Task: estimate the DFT (r2SCAN) result for cubic FeHf2 [Fd-3m, no. 227].
Answer: volume 18.2 Å³ per atom
As measured, it has a volume of 18.11 Å³/atom (diffraction).

Q: What does DFT (r2SCAN) give for rhombohedral ZnAg2Mg4Ba [R-3m, no. 166]?
A: The volume is 24.5 Å³ per atom.

Task: estimate the r2SCAN+U result for Li4Mn3Fe3Sb2O16 [P1].
Answer: volume 10.5 Å³ per atom

Task: estimate the r2SCAN+U result for triclinic MnCuNa2Cl6 [P1, no. 1].
Answer: volume 24.5 Å³ per atom

Q: What does DFT (r2SCAN) give for YSbO4 [P-1]?
A: The volume is 12.5 Å³ per atom.

Task: estimate the r2SCAN+U result for monoclinic Co3Se4O10Cl2 [C2/m, no. 12].
Answer: volume 15.0 Å³ per atom

Task: estimate the r2SCAN+rVV10 result for rhombohedral Pu3MnRb4S8 [R-3m, no. 166].
Answer: volume 27.0 Å³ per atom

Task: estimate the DFT (r2SCAN) result for tetragonal Am2ZnBaO5 [I4/mcm, no. 140].
Answer: volume 14.5 Å³ per atom

Task: estimate the DFT (r2SCAN) result for tetragonal GaZrSc2C [P4/mmm, no. 123].
Answer: volume 17.9 Å³ per atom

Q: What does r2SCAN+U give for Ra2CeReO6 [Fm-3m]?
A: The volume is 15.8 Å³ per atom.

Task: estimate the DFT (r2SCAN) result for monoclinic UCa3N4 [P2/c, no. 13].
Answer: volume 14.8 Å³ per atom

Task: estimate the DFT (r2SCAN) result for orthorhombic WTa3 [Immm, no. 71].
Answer: volume 17.4 Å³ per atom

Task: estimate the DFT (r2SCAN) result for cubic RhCoMnTi [F-43m, no. 216].
Answer: volume 13.6 Å³ per atom

Q: What does DFT (r2SCAN) give for SrAgIn [Imm2]?
A: The volume is 27.6 Å³ per atom.

Task: estimate the DFT (r2SCAN) result for ZrCu8In3 [P3m1].
Answer: volume 14.7 Å³ per atom

Q: What does DFT (r2SCAN) give for Cu4CoGe2S7 [C2]?
A: The volume is 18.2 Å³ per atom.

Q: What does DFT (r2SCAN) give for orthorhombic Co2Fe2LaB [Cmm2, no. 35]?
A: The volume is 13.6 Å³ per atom.

Task: estimate the r2SCAN+U result for Pu2TiF8 [C2/m].
Answer: volume 15.2 Å³ per atom

Q: What does DFT (r2SCAN) give for tetragonal TaZrTlO6 [P4_2nm, no. 102]?
A: The volume is 13.0 Å³ per atom.

Task: estimate the DFT (r2SCAN) result for alpha-W2YRbO8.
Answer: volume 13.4 Å³ per atom

Q: What does r2SCAN+rVV10 give for orthorhombic NbLiCs2Te4 [Fddd, no. 70]?
A: The volume is 40.6 Å³ per atom.

Task: estimate the DFT (r2SCAN) result for orthorhombic GaCo2Sm6 [Immm, no. 71].
Answer: volume 25.8 Å³ per atom

Task: estimate the DFT (r2SCAN) result for monoclinic AuAg3Sc [Cm, no. 8].
Answer: volume 17.7 Å³ per atom

Task: estimate the r2SCAN+rVV10 result for trigonal Ba2SeICl [P3m1, no. 156].
Answer: volume 39.1 Å³ per atom

Q: What does DFT (r2SCAN) give for RbGeB3O7 [Pna21]?
A: The volume is 12.9 Å³ per atom.
Experimentally, it has a volume of 12.83 Å³/atom (293 K, diffraction).

Task: estimate the DFT (r2SCAN) result for Li2Sb [P-62c].
Answer: volume 19.8 Å³ per atom
In experiments on it, the volume is 19.83 Å³/atom (diffraction).

Q: What does r2SCAN+rVV10 give for monoclinic IrCo5La12 [C2/m, no. 12]?
A: The volume is 30.3 Å³ per atom.

Q: What does r2SCAN+rVV10 give for monoclinic UMnTl2Se4 [P2/m, no. 10]?
A: The volume is 27.3 Å³ per atom.

Task: estimate the r2SCAN+rVV10 result for hexagonal PbI2 [P6_3mc, no. 186].
Answer: volume 42.4 Å³ per atom
In experiments on PbI2 (R-3m), the volume is 41.84 Å³/atom (diffraction).

Q: What does DFT (r2SCAN) give for tetragonal AlAgTi2 [P4/mmm, no. 123]?
A: The volume is 16.6 Å³ per atom.

Q: What does DFT (r2SCAN) give for tetragonal Mn5Nb4Sc [P4/mmm, no. 123]?
A: The volume is 15.4 Å³ per atom.

Q: What does r2SCAN+U give for tetragonal Cu2Tl3F7 [I4/mmm, no. 139]?
A: The volume is 15.7 Å³ per atom.